Computed values

BTaO4 (I41/amd) by DFT (PBEsol) => volume 8.9 Å³/atom; vs measured: volume 8.82 Å³/atom (diffraction)
NbHfK$_{2}$O$_{6}$ (Fm$\bar{3}$m) by MACE-MPA-0 (machine-learned potential) => longitudinal speed of sound in a polycrystal 6.886 km/s, transverse speed of sound in a polycrystal 3.904 km/s, elastic Debye temperature 537.0 K